We ran DFT-r2SCAN on PdNiY₃ (Pnnm) and found that its formation energy is -0.51 eV per atom.
We ran DFT-r2SCAN on GdScO3 (Pnma) and found that its formation energy is -3.81 eV per atom.
We ran DFT-r2SCAN on AlGe₈ (C2/m) and found that its formation energy is 0.03 eV per atom.
When TiNbWPb (P4/nmm) is calculated with DFT-r2SCAN, the formation energy is 0.01 eV per atom.
We ran DFT-r2SCAN on CaAlCrO4 (P-1) and found that its formation energy is -3.00 eV per atom.
We ran DFT-PBEsol on ThLa₆CaC₁₀ (P2/m) and found that its formation energy is -0.13 eV per atom.
We ran DFT-r2SCAN on KCuTe (P63/mmc) and found that its formation energy is -0.71 eV per atom.
We ran DFT-r2SCAN on TiScMnO₄ (Imma) and found that its formation energy is -3.04 eV per atom.
We ran DFT-r2SCAN on rock-salt RbF (Fm3̄m) and found that its formation energy is -2.87 eV per atom. In experiments on it, the formation enthalpy is -549.2 kJ/mol (298 K, thermochemical table).
When Na₂CaO₄ (I4̄2d) is calculated with DFT-r2SCAN, the formation energy is -1.62 eV per atom.
We ran r2SCAN0 on Hf2TiO6 (P21/c) and found that its formation energy is -3.69 eV per atom.
When Ba₃Si₄S (I4/mcm) is calculated with DFT-r2SCAN, the formation energy is -0.98 eV per atom.
We ran DFT-r2SCAN on MoHf₂C₃ (P3̄m1) (spin-unpolarized) and found that its formation energy is -0.71 eV per atom.
We ran DFT-PBEsol on Hf8Zr8C12F9 (P-3m1) and found that its formation energy is -1.78 eV per atom.
We ran DFT-r2SCAN on Mo3Se4 (R-3) and found that its formation energy is -0.61 eV per atom.
We ran r2SCAN+rVV10 on AlGa₅Sb₅As (Pmm2) and found that its formation energy is -0.24 eV per atom.
When UO₆S (C2/m) is calculated with r2SCAN+rVV10, the formation energy is -2.36 eV per atom. As measured, UO6S (phase not stated) has a formation enthalpy of -1888 kJ/mol (298 K).
When Co₂Lu₂O₇ (Fd3̄m) is calculated with DFT-r2SCAN, the formation energy is -2.37 eV per atom.
When Nb2CSe2 (R-3m) is calculated with DFT-r2SCAN, the formation energy is -0.87 eV per atom.
We ran r2SCAN+rVV10 on MoV₂O₈ (Cmm2) and found that its formation energy is -2.31 eV per atom.
When Pt₄Pa₃Y (P1̄) is calculated with DFT-r2SCAN, the formation energy is -1.09 eV per atom.
We ran DFT-r2SCAN on HfCa₂O₃ (P6₃/mmc) and found that its formation energy is -2.96 eV per atom.
We ran r2SCAN+rVV10 on Zn₃K₂Te₄ (Ibam) and found that its formation energy is -0.79 eV per atom.
We ran rev-vdW-DF2 on NbO₅N (C2/c) and found that its formation energy is -1.52 eV per atom.